DFT results

As measured, Nb0.5Mo0.5 (alloy, bcc, Im-3m) has a Debye temperature of 380 K (calorimetric). r2SCAN predicts that cubic intermetallic MoNb (Fd-3m) has a longitudinal speed of sound in a polycrystal of 5.844 km/s, a transverse speed of sound in a polycrystal of 2.741 km/s and an elastic Debye temperature of 359.8 K.
PBEsol gives tetragonal intermetallic RuCoNiAl3 (P4mm) (biaxial ε∥ = -2%, (110) plane) a volume of 12 Å³/atom.
PBEsol gives hexagonal yttrium scandium copper silicide Y3Sc3CuSi2 (P-62m) a lowest optical phonon at the zone centre (negative if imaginary) of 102.7 cm⁻¹.
As measured, unstrained NiSi (Pnma) has a band gap of 0 eV (a metal, no gap). PBEsol gives MnP-type NiSi (Pnma) (+2% uniaxial strain along [100], other dimensions held) a calculated band gap of 0.0 eV.